{"formula": "GeH3Cl", "sg": "Cmc2_1", "case": "P = 4.5 GPa", "xc": "r2SCAN+D3(BJ)", "remark": "without LO-TO splitting", "highest phonon wavenumber at q = 0 (without LO–TO splitting) [cm^-1]": 2303}
{"formula": "IrSb", "sg": "P6_3/mmc", "case": "[1-100] axis strained by +3.6%, remaining dimensions unchanged", "xc": "hybrid DFT (HSE06)", "remark": "without LO-TO splitting", "highest phonon wavenumber at q = 0 (without LO–TO splitting) [cm^-1]": 181}
{"formula": "Fe3Cd2Si", "sg": "R-3m", "case": "(0001) in-plane biaxial strain of +0.8%", "xc": "DFT-PBEsol", "remark": "without LO-TO splitting", "highest phonon wavenumber at q = 0 (without LO–TO splitting) [cm^-1]": 415}
{"formula": "Cd2Ge", "sg": "Fm-3m", "xc": "hybrid DFT (HSE06)", "remark": "without LO-TO splitting", "highest phonon wavenumber at q = 0 (without LO–TO splitting) [cm^-1]": 118}
{"formula": "PbPtF6", "sg": "R-3", "xc": "PET-MAD-S 1.6 (machine-learned potential)", "remark": "without LO-TO splitting", "highest phonon wavenumber at q = 0 (without LO–TO splitting) [cm^-1]": 579}
{"formula": "2H-TaS2", "sg": "P6_3/mmc", "case": "(0001) in-plane biaxial strain of +3%", "xc": "rev-vdW-DF2", "remark": "without LO-TO splitting", "highest phonon wavenumber at q = 0 (without LO–TO splitting) [cm^-1]": 392, "observed": "unstrained TaS2 (2H, P63/mmc): highest zone-centre phonon = 400 cm⁻¹ (Raman spectroscopy)"}
{"formula": "cubic ZnSe", "xc": "r2SCAN+D3(BJ)-ATM", "remark": "without LO-TO splitting", "highest phonon wavenumber at q = 0 (without LO–TO splitting) [cm^-1]": 209, "observed": "highest zone-centre phonon = 205 cm⁻¹ (zinc blende, powder, 300 K, Raman scattering)"}
{"formula": "La3Bi6SbAs2", "sg": "C2/m", "xc": "DFT-PBEsol", "remark": "without LO-TO splitting", "highest phonon wavenumber at q = 0 (without LO–TO splitting) [cm^-1]": 137}